{"compound": "MgCuAl4O8", "space_group": "F-43m", "method": "MACE-MPA-0 (machine-learned potential)", "G_VRH [GPa]": 86.12, "E_VRH [GPa]": 222.8, "stiffness matrix element C11 [GPa]": 251.7, "stiffness matrix element C12 [GPa]": 144.3, "stiffness matrix element C44 [GPa]": 118.2, "Hill-averaged Poisson ratio": 0.294}
{"compound": "TiTaSi2", "space_group": "P4/mmm", "method": "PET-OMat-S (machine-learned potential)", "G_VRH [GPa]": 40.62, "E_VRH [GPa]": 110.6, "stiffness matrix element C11 [GPa]": 190.1, "stiffness matrix element C12 [GPa]": 165.3, "stiffness matrix element C13 [GPa]": 41.45, "stiffness matrix element C33 [GPa]": 324.4}
{"compound": "monoclinic Co2PtNi", "space_group": "C2/m, monoclinic", "method": "EAM (force field)", "G_VRH [GPa]": 57.19, "E_VRH [GPa]": 156.2, "Hill-averaged Poisson ratio": 0.365, "v_L (polycrystal) [km/s]": 4.529, "polycrystalline transverse sound velocity [km/s]": 2.085, "Debye temperature from elastic constants [K]": 307.9}
{"compound": "B3NPAs", "space_group": "P3m1", "method": "PET-MAD-S 1.6 (machine-learned potential)", "G_VRH [GPa]": 102.7, "E_VRH [GPa]": 260.8, "stiffness matrix element C11 [GPa]": 293.2, "stiffness matrix element C12 [GPa]": 177.1, "stiffness matrix element C13 [GPa]": 66.20, "stiffness matrix element C33 [GPa]": 502.1}
{"compound": "rhombohedral graphite (C)", "space_group": "R-3m", "system": "started as C2/m", "experimental value": "C (diamond, Fd-3m): shear modulus = 535 GPa (Voigt-Reuss-Hill average), Young's modulus = 1180 GPa (polycrystal, CVD), Poisson's ratio = 0.07 (CVD)", "method": "rev-vdW-DF2", "G_VRH [GPa]": 115.8, "E_VRH [GPa]": 279.5, "ΔE relative to P63/mmc [meV atom⁻¹]": 0.15, "Hill-averaged Poisson ratio": 0.207}
{"compound": "InAlGa2S6", "space_group": "Cm", "method": "MACE-MPA-0 (machine-learned potential)", "G_VRH [GPa]": 27.04, "E_VRH [GPa]": 70.37, "Hill-averaged Poisson ratio": 0.301, "v_L (polycrystal) [km/s]": 5.024, "polycrystalline transverse sound velocity [km/s]": 2.680, "Debye temperature from elastic constants [K]": 323.6}
{"compound": "wurtzite GaSb", "space_group": "P63mc", "experimental value": "GaSb (F-43m): shear modulus = 34.2 GPa (isotropic average of measured elastic constants), Young's modulus = 85 GPa (polycrystal, 298 K)", "method": "PET-OMat-S (machine-learned potential)", "G_VRH [GPa]": 27.40, "E_VRH [GPa]": 67.94, "stiffness matrix element C11 [GPa]": 82.84, "stiffness matrix element C12 [GPa]": 28.68, "stiffness matrix element C13 [GPa]": 18.93, "stiffness matrix element C33 [GPa]": 92.96}
{"compound": "cubic InRu", "space_group": "Pm-3m, cubic", "method": "PET-OMat-S (machine-learned potential)", "G_VRH [GPa]": 67.05, "E_VRH [GPa]": 175.7, "stiffness matrix element C11 [GPa]": 211.3, "stiffness matrix element C12 [GPa]": 126.1, "stiffness matrix element C44 [GPa]": 90.87, "Hill-averaged Poisson ratio": 0.310}
{"compound": "Hg4TeSe2S", "space_group": "P-42m", "method": "PW91", "G_VRH [GPa]": 12.89, "E_VRH [GPa]": 35.38, "stiffness matrix element C12 [GPa]": 40.57, "stiffness matrix element C33 [GPa]": 56.15, "stiffness matrix element C44 [GPa]": 19.53, "polycrystalline transverse sound velocity [km/s]": 1.328}
{"compound": "trigonal ordered In0.25Ga0.75Sb", "space_group": "P3m1, trigonal", "method": "PET-OMat-S (machine-learned potential)", "G_VRH [GPa]": 22.93, "E_VRH [GPa]": 57.89, "stiffness matrix element C11 [GPa]": 72.26, "stiffness matrix element C12 [GPa]": 28.17, "stiffness matrix element C13 [GPa]": 19.59, "stiffness matrix element C33 [GPa]": 86.42}
{"compound": "Co5Pd", "space_group": "Amm2", "method": "PET-OMat-S (machine-learned potential)", "G_VRH [GPa]": 83.97, "E_VRH [GPa]": 216.9, "Hill-averaged Poisson ratio": 0.292, "v_L (polycrystal) [km/s]": 5.482, "polycrystalline transverse sound velocity [km/s]": 2.972, "Debye temperature from elastic constants [K]": 435.2}
{"compound": "cubic perovskite rubidium lead bromide", "method": "PBEsol", "G_VRH [GPa]": 8.06, "E_VRH [GPa]": 21.50, "stiffness matrix element C11 [GPa]": 52.27, "stiffness matrix element C12 [GPa]": 6.02, "stiffness matrix element C44 [GPa]": 3.24}
{"compound": "CuPt-ordered GaP0.5As0.5", "method": "PBE", "G_VRH [GPa]": 45.55, "E_VRH [GPa]": 111.7, "stiffness matrix element C11 [GPa]": 135.6, "stiffness matrix element C12 [GPa]": 37.53, "stiffness matrix element C13 [GPa]": 29.74}
{"compound": "B1 hafnium carbide", "experimental value": "shear modulus = 193 GPa (300 K), Young's modulus = 421 GPa (298 K), C11 = 500 GPa (B1 NaCl, 298 K), C12 = 114 GPa (B1 NaCl, 298 K), C44 = 180 GPa, Poisson's ratio = 0.166 (NaCl type, 298 K, sample density 11.94 g/cm3, not fully dense)", "method": "SevenNet-l3i5 (machine-learned potential)", "G_VRH [GPa]": 173.3, "E_VRH [GPa]": 419.6, "stiffness matrix element C11 [GPa]": 501.9, "stiffness matrix element C12 [GPa]": 111.5, "stiffness matrix element C44 [GPa]": 160.1, "Hill-averaged Poisson ratio": 0.211}
{"compound": "trigonal In3GaTe2Se2", "space_group": "P3m1, trigonal", "method": "PBE+D3(BJ)", "remark": "doubtful", "G_VRH [GPa]": 13.51, "E_VRH [GPa]": 34.49, "stiffness matrix element C11 [GPa]": 57.96, "stiffness matrix element C12 [GPa]": 18.51, "stiffness matrix element C13 [GPa]": 12.32, "stiffness matrix element C33 [GPa]": 36.89}
{"compound": "CoAg2", "space_group": "P-3m1", "method": "SevenNet-0 (machine-learned potential)", "remark": "not the ground state", "G_VRH [GPa]": 27.81, "E_VRH [GPa]": 76.62, "stiffness matrix element C11 [GPa]": 195.2, "stiffness matrix element C12 [GPa]": 119.7, "stiffness matrix element C13 [GPa]": 61.43, "stiffness matrix element C33 [GPa]": 120.3}
{"compound": "tetragonal rutile tin dioxide", "experimental value": "shear modulus = 101.7 GPa, Young's modulus = 233 GPa, C11 = 261.7 GPa (single crystal), C12 = 177.2 GPa (cassiterite (rutile structure), 298 K), C13 = 155.5 GPa (single crystal), C33 = 449.6 GPa (single crystal)", "method": "rigid-ion Morse (force field)", "G_VRH [GPa]": 116.7, "E_VRH [GPa]": 296.1, "stiffness matrix element C11 [GPa]": 302.1, "stiffness matrix element C12 [GPa]": 188.1, "stiffness matrix element C13 [GPa]": 131.4, "stiffness matrix element C33 [GPa]": 421.6}
{"compound": "Sr2TiNbS6", "space_group": "P4/mmm", "method": "SevenNet-0 (machine-learned potential)", "G_VRH [GPa]": 24.67, "E_VRH [GPa]": 65.24, "stiffness matrix element C11 [GPa]": 121.3, "stiffness matrix element C12 [GPa]": 34.47, "stiffness matrix element C13 [GPa]": 31.64, "stiffness matrix element C33 [GPa]": 112.9}
{"compound": "CsSnBrCl2", "space_group": "P4/mmm", "method": "PET-MAD-S 1.6 (machine-learned potential)", "G_VRH [GPa]": 9.86, "E_VRH [GPa]": 25.97, "stiffness matrix element C11 [GPa]": 50.87, "stiffness matrix element C12 [GPa]": 12.81, "stiffness matrix element C13 [GPa]": 8.72, "stiffness matrix element C33 [GPa]": 50.53}
{"compound": "trigonal ordered AlP0.5As0.5", "space_group": "P3m1, trigonal", "method": "GFN1-xTB (tight binding)", "G_VRH [GPa]": 32.96, "E_VRH [GPa]": 85.21, "stiffness matrix element C11 [GPa]": 116.7, "stiffness matrix element C12 [GPa]": 51.73, "stiffness matrix element C13 [GPa]": 35.47, "stiffness matrix element C33 [GPa]": 137.2}
{"compound": "orthorhombic Hf3VSi8", "space_group": "C222, orthorhombic", "method": "PET-OMat-S (machine-learned potential)", "G_VRH [GPa]": 95.33, "E_VRH [GPa]": 233.6, "Hill-averaged Poisson ratio": 0.225, "v_L (polycrystal) [km/s]": 6.066, "polycrystalline transverse sound velocity [km/s]": 3.612, "Debye temperature from elastic constants [K]": 478.9}
{"compound": "SiGe", "space_group": "Imm2", "method": "PBEsol", "G_VRH [GPa]": 55.33, "E_VRH [GPa]": 135.2}
{"compound": "Ru2PtNi", "space_group": "C2/m", "method": "MACE-MPA-0 (machine-learned potential)", "G_VRH [GPa]": 121.9, "E_VRH [GPa]": 316.0, "Hill-averaged Poisson ratio": 0.296, "v_L (polycrystal) [km/s]": 5.516, "polycrystalline transverse sound velocity [km/s]": 2.968, "Debye temperature from elastic constants [K]": 412.5}
{"compound": "rhombohedral GaB3P2Sb2", "space_group": "R3m, rhombohedral", "method": "SevenNet-l3i5 (machine-learned potential)", "G_VRH [GPa]": 53.34, "E_VRH [GPa]": 135.3, "stiffness matrix element C11 [GPa]": 174.0, "stiffness matrix element C12 [GPa]": 69.70, "stiffness matrix element C13 [GPa]": 45.64, "stiffness matrix element C33 [GPa]": 205.3}